Simulation summary

We ran r2SCAN meta-GGA on Na3Mn2NiP3 [Pmmn] and found that its volume per atom is 17.3 Å³/atom.
We ran r2SCAN meta-GGA on ScCu2 [I4/mmm] and found that its volume per atom is 14.8 Å³/atom.
We ran GGA-PBE on Rb4OBr2 [I4/mmm] and found that its volume per atom is 38.3 Å³/atom. Experiment gives it a volume of 36.52 Å³/atom (diffraction).
When Cs2CoFeO6 [P2_1/m] is calculated with r²SCAN+U, the volume per atom is 19.0 Å³/atom.